As measured, Zr0.5Ti0.5O2 (orthorhombic, Pbcn) has a density of 5.15 g/cm³ (theoretical density from unit cell). With PBE, we obtain for ordered Zr0.5Ti0.5O2 [Cmmm] a cell parameter a of 6.708 Å, a cell length b of 6.779 Å, a c lattice constant of 3.133 Å, a crystal density of 4.734 g/cm^3 and a mean nearest-neighbour (NN) spacing of 2.006 Å.

Experiment gives unstrained Zr2Al4C5 (R3m) a volume of 11.86 Å³/atom (diffraction). With PBEsol, we obtain for Zr2Al4C5 [R-3m] (biaxial ε∥ = +1.5%, (0001) plane) an average volume per atom of 12.2 Å³ per atom.

With PBEsol, we obtain for Bi4MoFeCa2 [P-4m2] (pressurized to 1.5 GPa) a near-Fermi-level density of states (DOS, window half-width ≈ 0.2 eV) of 0.697 states/eV per atom, an electron spin polarization in an energy window around EF of -17.27 % and a largest single-site spin moment (m_max) of 2.598 Bohr magnetons.

Calculations on Si3CGe2 [P3m1] with PBEsol yield a cell parameter a of 3.643 Å, a c lattice constant of 9.113 Å, a crystal density of 3.828 g/cm^3, a mean nearest-neighbour (NN) spacing of 2.152 Å, a min. Ge–1NN distance of 2.309 Å and a longest Ge bond length in the first coordination shell of 2.387 Å.

Calculations on NbTiN2 [P4/mmm] (+0.5% strain applied along the [110] axis) with rev-vdW-DF2 yield a near-Fermi-level density of states (DOS, window half-width ≈ 0.2 eV) of 0.463 states/eV per atom, an average electron speed at the Fermi level of 7.865 10⁵ m/s, a strain energy Es of 0.476 meV per atom and a uniaxial stress σ (positive in tension) of 3.064 GPa.

Calculations on HfS2 [P42/nmc] with PBE yield an average volume per atom of 20.3 Å³ per atom.

Calculations on Co6TiAgC2 [P4/mmm] with MACE-MPA-0 (machine-learned potential) (remark: without LO-TO splitting) yield a highest optical phonon frequency at Γ of 610 cm^-1.

Calculations on GeHf2O6 [C222] (biaxial ε∥ = +2%, (100) plane) with PBE yield a strain energy Es of 4.409 meV per atom and a mean biaxial stress (tension positive) of 1.647 GPa.

Calculations on Zn3Rb2N2Te [P6/mmm] with LDA yield an effective mass of electrons of 0.21 mₑ.

With r2SCAN+rVV10, we obtain for ordered Hf0.5Zr0.5Ni3 [P-6m2] a near-Fermi-level density of states (DOS, window half-width ≈ 0.2 eV) of 0.233 states/eV per atom.

Calculations on NaBiS2 [Cccm] with PBEsol (remark: doubtful) yield a hole effective mass mh* harmonically averaged over directions of 0.230 mₑ.

With PBE+D3(BJ), we obtain for AuInSe [Cmme] (remark: doubtful: it relaxed to a cell whose proportions differ from the given one's by over 8%) a ΔEf of 0.12 eV atom⁻¹.

With PBEsol, we obtain for Pd2NdSi2 [I4/mmm] (biaxial ε∥ = +2.4%, (001) plane) (remark: doubtful: the run may have ended in a false, metastable or unconverged electronic or spin state) a total magnetic moment per atom of 0.68 μ_B/atom.

Calculations on CoCu3 [P4/mmm] with PBEsol yield a total magnetic moment per atom of 0.34 μ_B/atom.

Calculations on AlTlH4 [I4/mcm] with PBE (remark: without LO-TO splitting) yield a highest optical phonon frequency at Γ of 1812 cm^-1.

Calculations on VNiSi [F-43m] with PBEsol yield a c12 of 141.5 GPa, a c44 of 92.70 GPa, a largest single-site spin moment (m_max) of 0.742 Bohr magnetons, a directionally averaged bare plasma frequency of 2.915 eV, a direction-averaged ρλ of 10.00 10⁻¹⁶ Ω m² and a Poisson's ratio (Voigt–Reuss–Hill average) of 0.310.

With GW (G0W0 from PBE), we obtain for ordered Sc0.5Al0.5N [P4/mmm] (+2% uniaxial deformation along [100], cell otherwise fixed) a computed E_gap of 1.71 eV.

With PET-OMat-S (machine-learned potential), we obtain for CSi5 [P3m1] a bulk modulus B of 99 GPa.

Calculations on SnCdCa2F8 [P4mm] with PBE+D3(BJ) yield a cell parameter a of 4.325 Å, a c lattice constant of 9.595 Å, a crystal density of 4.287 g/cm^3 and a mean nearest-neighbour (NN) spacing of 2.232 Å.

Calculations on GaTi2Si [P63/mmc] with PET-OMAD-S (machine-learned potential) yield a ΔEf of -0.33 eV atom⁻¹.

Calculations on TlO4Cl [F-43m] ((110) in-plane biaxial strain of +2.25%, no out-of-plane cell relaxation) with revPBE (remark: doubtful) yield a hole effective mass mh* harmonically averaged over directions of 3.844 mₑ.

Calculations on CoAl [Pmm2] (-1.5% uniaxial strain along [001]) with PBE yield a near-Fermi-level density of states (DOS, window half-width ≈ 0.2 eV) of 0.820 states/eV per atom, an electron spin polarization in an energy window around EF of -41.51 % and a largest single-site spin moment (m_max) of 1.206 Bohr magnetons.

Calculations on TiSi5C6 [P3m1] (-1% uniaxial strain along [11-20]) with GFN1-xTB (tight binding) yield a computed minimum vertical band gap of 0.823 eV.

With HSE06@PBE, we obtain for Rb6ClBr5 [C2/m] (biaxial ε∥ = -0.5%, (100) plane) a computed minimum vertical band gap of 5.335 eV.